DFT results

Q: What does PET-MAD-S 1.6 (machine-learned potential) give for Hg$_2$S$_3$Te$_2$Zn$_3$ (No. 160)?
A: The volume is 25.5 A^3/atom.

Q: What does SCAN give for AsBeNa (No. 187)?
A: The volume is 18.8 A^3/atom.
Experimentally, AsBeNa (P63/mmc) has a volume of 18.85 Å³/atom (diffraction).